Simulation summary

DFT (r2SCAN) gives Cs8TeSe3 (Pm-3m) a shear modulus of elasticity of 5 GPa and a Young's modulus E of 13 GPa.
DFT (r2SCAN) predicts that the (001) surface of LuCo (I41/amd) has a γ_surf of 1.43 J m-2.
r²SCAN+rVV10 predicts that Cs10MoAs14O3SI2 (P1) has an E_form of -0.99 eV atom⁻¹.
r²SCAN+rVV10 gives ZnGaSe2 (Pmn21) a net spin moment of 0.00 μ_B/atom.
DFT (r2SCAN) gives the (0001) surface of Al2W3N6 (P63/mcm) an electron work function of 3.43 eV.
DFT (r2SCAN) predicts that Re2Ru3Ir7 (Amm2) has a K0 of 380 GPa.
DFT (r2SCAN) gives monoclinic aluminum boride AlB (C2) a calculated band gap of 0.00 eV.
r²SCAN+rVV10 gives orthorhombic InGaSnGe2Te (Pmma) a K0 of 51 GPa.
DFT (r2SCAN) predicts that tetragonal Fe5Ga3 intermetallic (I4/mmm) has a maximum atomic magnetic moment μ_max of 2.74 μB, a magnetization of 1.48 T, an absolute spin polarisation at the Fermi level of 14 % and an energy by which FM order is favored over the best competing order of 79 meV per magnetic atom.
DFT (r2SCAN) predicts that rhombohedral barium scandium oxide Ba3Sc4O9(01-12) surface (R-3) has a valence band maximum below the vacuum level of 4.33 eV.
PET-MAD, harmonic, on a structure that the potential relaxed and DFT didn't predicts that monoclinic copper platinum sulfide CuPtS2 (P2/m) has a lowest Γ-point optical phonon frequency from a machine-learned potential (negative if imaginary) of -51 1/cm, a maximum phonon frequency at Γ from a machine-learned interatomic potential (no NAC) of 432 1/cm, a lowest phonon frequency at cell-doubling wavevectors from a machine-learning potential (negative if imaginary) of -53 1/cm, a most negative phonon frequency (MLIP, 0 if no imaginary modes) of -53 1/cm and a maximum phonon frequency (machine-learning potential) of 432 1/cm.
hybrid DFT (HSE06) gives trigonal sodium iron oxide NaFeO2 (P3121) a maximum atomic magnetic moment μ_max of 3.70 μB, a magnetization of 0.00 T and an energy by which FM order is favored over the best competing order of -328 meV per magnetic atom. In experiments on NaFeO2 (R-3m), the saturation moment per atom is 1.25 μB (in a saturating field, pulsed-field magnetization to 25 T). In experiments on NaFeO2 (β, Pna21), the ordered moment is 4.2 μB (for Fe, 290 K).